Calculated properties

We ran DFT (PBEsol) on the cesium lithium iodide CsLiI2 in P4/nmm (+3% [001] uniaxial strain) and found that its static dielectric constant is 9.
We ran PET-OMat-S (machine-learned potential) on La2CoGa in R3m and found that its arithmetic mean of the Voigt and Reuss shear moduli is 7.44 GPa, its E_VRH is 20.37 GPa, its second-order elastic constant C11 is 66.29 GPa, its second-order elastic constant C12 is 57.96 GPa, its second-order elastic constant C13 is 18.95 GPa and its second-order elastic constant C33 is 14.80 GPa.
When the sodium beryllium arsenide NaBeAs in P4/nmm is calculated with hybrid DFT (HSE06), the mean atomic volume is 17 Å³/atom. Experiment gives NaBeAs (P63/mmc) a volume of 18.85 Å³/atom (diffraction).
We ran hybrid DFT (HSE06) on the cesium scandium sulfide CsScS2 in P63/mmc (at 1.5 gigapascals) and found that its calculated lowest direct bandgap is 3.527 eV.
When ZnTl2SnAs4 in I-42m is calculated with DFT (PBEsol) (remark: without LO-TO splitting), the highest Γ-point phonon frequency is 218 1/cm.
When the potassium lanthanum selenide KLaSe2 in P63/mmc is calculated with DFT (PBEsol), the mean atomic volume is 31 Å³/atom.
When TaTiFe4 intermetallic in F-43m (with the lattice vectors of HfTiFe4) is calculated with AM05+SOC (remark: doubtful), the magnetic moment per atom is 1.0 μB per atom.
We ran hybrid DFT (HSE06) on the yttrium scandium copper telluride YScCu2Te4 in P2/m and found that its mean atomic volume is 28 Å³/atom.
We ran DFT (PBEsol) on Ti3Al5 in Fmm2 and found that its bulk modulus K is 105 GPa.
When Bi3Sb2Se in P-3m1 is calculated with PET-MAD-S 1.6 (machine-learned potential), the lowest q = 0 optical phonon frequency ν_opt (minus sign if imaginary) is -71.22 1/cm.
When SrMnCoP2 in I-4m2 is calculated with PET-OMat-S (machine-learned potential) (remark: without LO-TO splitting), the highest Γ-point phonon frequency is 408 1/cm.
When Mg5S2SeTe2 in R3m is calculated with r2SCAN+D3(BJ)-ATM, the effective mass of electrons is 0.26 mₑ.